With PBE+D3(BJ), we obtain for hafnium disulfide in P63/mmc a cell volume per atom of 21.4 Å³ per atom. Calculations on In3Al2GaP2As4 in C2 with MACE-MPA-0 (machine-learned potential) yield a cell volume per atom of 25.4 Å³ per atom. Calculations on rock-salt rubidium hydride with revPBE+D3(BJ) yield a cell volume per atom of 27.1 Å³ per atom. In the lab, it shows a volume of 27.35 Å³/atom (298 K, diffraction). With DFT-PBEsol, we obtain for Hf3As2S3 in P-62m a cell volume per atom of 19.8 Å³ per atom. With DFT-PBE, we obtain for Pt4Pd in C2/m a cell volume per atom of 15.5 Å³ per atom. Calculations on HfWIr2O8 in Pmmm with DFT-PBEsol yield a cell volume per atom of 11.3 Å³ per atom. Calculations on β-InGaO3 with DFT-PBE yield a cell volume per atom of 12.8 Å³ per atom. Experimentally, InGaO3 (P63/mmc) has a volume of 11.42 Å³/atom (diffraction). Calculations on TaNbAsP in Imm2 with DFT-PBEsol yield a cell volume per atom of 16.3 Å³ per atom. Calculations on HfTi2Ta3N6 in Pmm2 with PET-OMAD-S (machine-learned potential) yield a cell volume per atom of 10.3 Å³ per atom. Calculations on MoReS4 in Cm with PBE+D3(BJ) yield a cell volume per atom of 17.0 Å³ per atom. Calculations on WMo2N3 in P-6m2 with PET-MAD-S 1.6 (machine-learned potential) yield a cell volume per atom of 10.1 Å³ per atom. Calculations on titanium disulfide in P-3m1 with PBE+D3(BJ) yield a cell volume per atom of 17.9 Å³ per atom. Measurements on it find a volume of 19.14 Å³/atom (diffraction).